Simulation summary

[HLE16] Cd3SSe2 in P31m, no. 157: computed smallest direct gap = 2.023 eV
[DFT-PBEsol] Cd4S3Te in Cm, -1% uniaxial strain along [100]: computed smallest direct gap = 0.384 eV
[DD-PBE0] KAgF2 in P63/mmc, +3% biaxial strain in the (11-20) plane: computed smallest direct gap = 6.310 eV
[DFT-HSE06] In3Ga2P2Sb3 in C2, no. 5, -1.6% biaxial strain in the (010) plane: computed smallest direct gap = 0.871 eV
[DFT-PBEsol] CN in Pnnm, +1% biaxial strain in the (010) plane: computed smallest direct gap = 4.253 eV
[HSE06+D3] Mg2Al2S3Te2 in P-3m1, no. 164, -2.4% biaxial strain in the (0001) plane: computed smallest direct gap = 3.735 eV, energy relative to the unstrained cell = 10.71 meV/atom, mean in-plane stress, positive in tension = -3.068 GPa
[DSH] MgCd4S2Te3 in R3m, no. 160: computed smallest direct gap = 1.320 eV
[DFT-HSE06] Cu2CaGeTe4 in I-42m, no. 121: computed smallest direct gap = 1.604 eV
[DFT-HSE06] SrAl2O4 in Pnma, no. 62, on the lattice of CaAl2O4: computed smallest direct gap = 6.330 eV [observed: unstrained SrAl2O4 (P21): band gap 6.5 eV]
[r²SCAN50] CdP2 in Pna21, -1% uniaxial strain along [010]: computed smallest direct gap = 4.648 eV [observed: unstrained CdP2 (P43212): band gap 2.02 eV (single crystal, 293 K)]
[DFT-HSE06] K2SiCl6 in Fm-3m, no. 225, on the lattice of Rb2SiCl6: computed smallest direct gap = 4.737 eV
[r²SCAN+D3(BJ)] β-MoSi2 in P6222, no. 180, +3.6% shear strain between [1-100] and [0001] (remark: doubtful: the gap is so narrow that the bands may be crossed or inverted): computed smallest direct gap = 0.689 eV
[GW (G0W0 from r²SCAN)] Cd2HgZnS4 in R3m, no. 160, +2% uniaxial strain along [1-100]: computed smallest direct gap = 1.435 eV
[DFT-HSE06] zincblende CdS in F-43m, no. 216: computed smallest direct gap = 1.906 eV [observed: band gap 2.5 eV]
[GW (G0W0 from HSE06)] CsInS2 in C2/c, no. 15: computed smallest direct gap = 4.417 eV
[DFT-HSE06] Na2CdGeTe2Se2 in C2, no. 5, on the lattice of Ag2CdGeTe2Se2: computed smallest direct gap = 1.754 eV
[DFT (LDA)] Sr2SbH in P4/nmm, no. 129: computed smallest direct gap = 0.956 eV
[HSE06+D3] YOBr in R-3m, no. 166: computed smallest direct gap = 5.411 eV
[ωB97X] CuAlCOCl4 in P-1, no. 2, -0.5% uniaxial strain along [100] (remark: doubtful: the cell may not be fully relaxed): computed smallest direct gap = 10.83 eV
[DFT-HSE06] K2BaSnI6 in R3, no. 146, +0.8% uniaxial strain along [11-20]: computed smallest direct gap = 3.662 eV, energy relative to the unstrained cell = 0.103 meV/atom, uniaxial stress, positive in tension = 0.083 GPa
[GW (G0W0 from PBEsol)] InGa2AlP4 in Pmm2, no. 25: computed smallest direct gap = 2.172 eV
[DFT-HSE06] SrPb2SnTe4 in P2/m, no. 10, on the lattice of CaPb2SnTe4: computed smallest direct gap = 0.898 eV
[optB88-vdW] Li3LuAs2 in P-3m1, no. 164: computed smallest direct gap = 1.331 eV
[DFT-PBEsol] Ca2AsF in Pmmn: computed smallest direct gap = 0.966 eV